At the PET-OMat-S (machine-learned potential) level, ordered PbSnSTe0.25Se0.75 in R3m shows an average volume per atom of 28.3 Å³/atom. At the LDA level, N_{O} in rutile-type silicon dioxide (N doping level: 6.25%) (remark: doubtful) shows a highest spin magnetic moment among all atomic sites of 0.501 μ_B. At the HSE06+D3(BJ) level, a sheet of gallium monosulfide (GaS) shows an EA of 3.39 eV. According to GGA-PBE, the (100) surface of tetragonal SrTiO3 in I4/mcm (8.3 Å film) has an ionisation energy of 6.07 eV. As measured, SrTiO3 (cubic perovskite, Pm-3m) has an ionisation energy of 7.5 eV ((001) face, photoelectron spectroscopy). According to PBE+D3(BJ), Mg2SSe6Si in R3 has a theoretical energy band gap of 0.91 eV. According to GGA-PBE, C_{N} (next to 1 Ge and 2 Si) in ordered Ge1.5Si1.5N4 in R3 (C doping level: 6.25%) has a net spin magnetisation per cell of 1 μ_B and a highest spin magnetic moment among all atomic sites of 0.718 μ_B. At the WC level, Al5GaN6 in P31m (remark: doubtful: it includes the strain energy of another functional's geometry) shows a ΔEf of -1.50 eV/atom. At the GGA-PBE level, a (001)-oriented Ge2IrNiRu2 surface in P-4m2 (film 18.7 angstroms in thickness) shows a work function φ of 4.56 eV. At the GGA-PBE level, V_{Nb}⁰ in NbReSi4 in C2/m (36-atom supercell) shows a N(E) within ~0.4 eV of EF of 0.218 states/eV per atom. According to GGA-PBEsol, V_{Ga}⁰ in ordered Mg0.5Cd0.5In0.5Ga1.5O4 in R3m (28-atom supercell) has a net spin magnetisation per cell of 3.001 μ_B and a highest spin magnetic moment among all atomic sites of 0.548 μ_B. At the PW91 level, the (010) surface of wolframite InTaO4 in P2/c (11.6 Å film) shows a surface energy σ of 0.76 J/m^2. At the MACE-MPA-0 (machine-learned potential) level, a (10-11)-oriented Al3Cu2 surface in R-3m (film 7.3 angstroms in thickness) shows a surface energy σ of 0.97 J/m^2.